| crystal | space group | case | method | work function Φ [eV] | measured |
|---|---|---|---|---|---|
| (112)-oriented Ni₃P surface | Cmcm | NiP termination above 2 Ni | DFT (r2SCAN) | 4.91 | - |
| (101)-oriented Sc₄Ni₃Zn surface | P4/mmm | half a plane of Ni termination above 2 Sc | DFT (r2SCAN) | 3.29 | - |
| (111)-oriented FeBe₅ surface | F-43m | Be termination above Be and Fe | DFT (r2SCAN) | 5.11 | - |
| Nb6InSb | Pm-3 | (110) surface, ending in 2 Nb over 2 Nb and 2 Nb | DFT (r2SCAN) | 3.61 | - |
| Sc8As4Se3 | C2/m | (110) surface, ending in Sc (out of 4 Sc) over As2Se, 4 Sc and As2Se2 | DFT (r2SCAN) | 2.50 | - |
| (20-1)-oriented La₃Nb₈O₂₄ surface | C2/m | O termination above O and Nb₂O₂ | DFT (r2SCAN) | 3.39 | - |
| (-111)-oriented Cu₄NiSi₂S₇ surface | P1 | Si termination above S | DFT (r2SCAN) | 4.56 | - |
| EuCu | Pnma | (101) surface, ending in Eu over Eu and Cu | DFT (r2SCAN) | 2.29 | - |
| FePt4 | I4/m | (121) surface, ending in FePt4 over FePt4 | DFT (r2SCAN) | 5.43 | - |
| (111)-oriented TiRuRhGa surface | F-43m | half a plane of Ti termination above Rh | DFT (r2SCAN) | 3.36 | - |
| Sc4AgAl3 | Pmmm | (010) surface, ending in Sc2Al2 over Sc2AgAl | DFT (r2SCAN) | 3.97 | - |
| (110)-oriented FeSi₂ surface | Cmce | Si termination above Si and Si | DFT (r2SCAN) | 5.00 | FeSi2 (Cmce): work function 4.7 eV (film, ultraviolet photoelectron spectroscopy) |
| (10-10)-oriented ordered Sr₀.₅Ca₀.₅Au₂ surface | P6/mmm | 2 Au termination above SrCa | DFT (r2SCAN) | 4.27 | - |
| (001)-oriented Pt₅InP surface | P4/mmm | half a plane of P termination above 2 Pt | DFT (r2SCAN) | 5.55 | - |
| LaRuSi3 | I4mm | (101) surface, ending in Si over Si and Ru | DFT (r2SCAN) | 4.99 | - |
| (101)-oriented La₂Pd₂AsPO₂ surface | P4mm | P termination above PdO | DFT (r2SCAN) | 4.21 | - |
| (100)-oriented Y₃Se₄ surface | C2/m | half a plane of Y termination above 2 Se | r²SCAN+rVV10 | 2.39 | - |
| (10-10)-oriented PdPt₃Cu₂ surface | P-3m1 | Pt (out of PtCu) termination above Cu (out of PtCu) and PdPt | DFT (r2SCAN) | 5.24 | - |
| (100)-oriented Hf₂NbIn surface | P4/mmm | half a plane of Hf termination above NbIn | DFT (r2SCAN) | 3.39 | - |
| (111)-oriented Ba₂InIrO₆ surface | Fm-3m | In termination above BaO₃ | DFT (r2SCAN) | 4.55 | - |
| (110)-oriented HfV₂ surface | I4₁22 | half a plane of Hf termination above 2 V | DFT (r2SCAN) | 3.57 | - |
| (110)-oriented MnCo₅Al₄ surface | P4/mmm | MnCo₅Al₄ termination above MnCo₅Al₄ | DFT (r2SCAN) | 4.92 | - |
| (110)-oriented HoIn₃ surface | Pm-3m | HoIn termination above 2 In | DFT (r2SCAN) | 3.54 | - |
| (100)-oriented Mn₅GaSe₈ surface | F-43m | Ga termination above Mn₂Se₂ | DFT (r2SCAN) | 5.25 | - |